NbW (space group Cmme)
functional: DFT-PBE
density: 13.52 g/cm3
mean nearest-neighbour distance: 2.760 Å
lattice parameter along the a axis: 3.229 Å
cell parameter along the b axis: 4.574 Å
lattice parameter c: 9.209 Å
average Nb-site bond length (14 nearest neighbors): 3.018 Å

Fe1 K1 O6 Ti2 (space group #123)
functional: DFT-PBE
density: 4.114 g/cm3
mean nearest-neighbour distance: 2.075 Å
lattice parameter along the a axis: 3.883 Å
lattice parameter c: 7.674 Å
average Fe-site bond length (12 nearest neighbors): 2.615 Å

SMoO6 (space group P21/m)
functional: DFT-PBEsol
density: 3.619 g/cm3
mean nearest-neighbour distance: 1.637 Å
lattice parameter along the a axis: 4.311 Å
cell parameter along the b axis: 4.876 Å
lattice parameter c: 9.781 Å
cell angle beta (conventional cell): 91.47 °

B2 TaRu
functional: DFT-PBE
density: 14.68 g/cm3
mean nearest-neighbour distance: 2.747 Å
lattice parameter along the a axis: 3.171 Å
average Ta-site bond length (8 nearest neighbors): 2.747 Å
measured: a = 3.187 Å (diffraction); TaRu (L1_0, P4/mmm): density 14.83 g/cm³

tungsten triselenide (space group #113)
functional: DFT-PBE
density: 4.005 g/cm3
mean nearest-neighbour distance: 2.310 Å
lattice parameter along the a axis: 13.25 Å
lattice parameter c: 3.974 Å
average distance from the Se site to its first coordination shell: 2.861 Å

Nb1 S4 W1 (space group #187)
functional: PBE+D3(BJ)
density: 6.230 g/cm3
mean nearest-neighbour distance: 2.435 Å
lattice parameter along the a axis: 3.224 Å
lattice parameter c: 11.99 Å
average Nb-site bond length (6 nearest neighbors): 2.449 Å

Al1 Ir2 Ti1 (space group #123)
functional: DFT-PBE
density: 13.12 g/cm3
mean nearest-neighbour distance: 2.678 Å
lattice parameter along the a axis: 4.128 Å
lattice parameter c: 3.412 Å
average Ir-site bond length (8 nearest neighbors): 2.678 Å

NaCl-type strontium monotelluride, ε<sub>biax</sub> = +1.6% in the (001) plane
functional: DFT-PBEsol
density: 4.819 g/cm3
mean nearest-neighbour distance: 3.291 Å
shortest Te–neighbor distance in the first coordination shell: 3.291 Å
maximum distance from Te to its first-shell neighbors: 3.357 Å
strain component in the direction normal to (001): -0.392 %
measured: unstrained SrTe (rock-salt, Fm-3m): density 4.83 g/cm³